Simulation summary

| crystal | symmetry | system | theory | remark | result | experimental value |
|---|---|---|---|---|---|---|
| Pt$_{12}$W$_2$Mo | I4/m | - | EAM (force field) | - | bulk modulus 228 GPa | - |
| GdPt2Si2 | P4/nmm | - | MACE-MPA-0 (machine-learned potential) | - | volume 17.6 Å³/atom | volume = 17.17 Å³/atom (diffraction) |
| ordered In$_{0.75}$Ga$_{0.25}$P$_{0.25}$Sb$_{0.75}$ | R3m | selenium substituting for phosphorus, sublattice concentration 1/4 | r²SCAN | - | lattice constant a 4.491 Å; lattice constant c 43.62 Å; mean distance from the doped site to its 4 nearest neighbours 2.803 Å; change in volume per atom 1.815 % | - |
| CuHg2InS4 | Pmn21 | Zn substituting for Cu, 1 in 4 | r²SCAN | - | computed gap between filled and empty levels 0.000 eV | - |
| In$_2$S$_2$Te | I4$_1$md | oxygen substituting for sulfur, sublattice concentration 1/12 | HSE12 | - | computed widest gap near the Fermi level 2.665 eV; computed gap between filled and empty levels 2.665 eV | - |
| Ru$_3$Ti$_2$Zr | P4/mmm | - | GGA-PBEsol | without LO-TO splitting | highest zone-center phonon 345 cm-1 | - |
| Sc$_3$Se | Pnma | neutral selenium vacancy, calculated in a cell of 32 atoms | SCAN+rVV10 | - | density of states within about 0.4 eV of the Fermi level 1.042 states/eV per atom | - |
| AlAg$_2$Pd$_2$ | I4/mmm | - | r²SCAN | - | lattice constant a 2.910 Å; lattice constant c 18.32 Å | - |